With GFN1-xTB (tight binding), we obtain for Ga5Al3P8 in Amm2 (-3% uniaxial strain along [001]) an average volume per atom of 22 Å^3/atom. With rVV10, we obtain for C34H20F4O2 in P-1, no. 2 (at a pressure of 1.5 GPa) an average volume per atom of 9 Å^3/atom. In the lab, C34H20F4O2 (P-1) at ambient pressure shows a volume of 10.09 Å³/atom (93 K, diffraction). Calculations on CdBe3S3Se in Pmm2, no. 25 with DFT (r2SCAN) yield an average volume per atom of 18 Å^3/atom. With MACE-MPA-0 (machine-learned potential), we obtain for intermetallic Mo5Ni in C2/m, no. 12 an average volume per atom of 15 Å^3/atom.